Simulation summary

* BaCoPdAs₂ in I4̄m2, #119: PW91 (remark: not the ground state; doubtful: it includes the strain energy of another functional's geometry) E_form -0.60 eV per atom
* MgFeO₃ in R3̄, #148: GGA-PBEsol DOS near EF (about ±0.2 eV) 0.588 states/eV per atom, degree of spin polarisation around EF -100 %, maximum local spin moment 1.615 μ_B
* rock-salt SrO in Fm3̄m, #225: rigid-ion Morse (force field) V/N 17.0 Å³ per atom; vs experimental value: volume = 17.01 Å³/atom (diffraction)
* NbZr₅N₆ in C2/m, #12: GGA-PBE V/N 11.9 Å³ per atom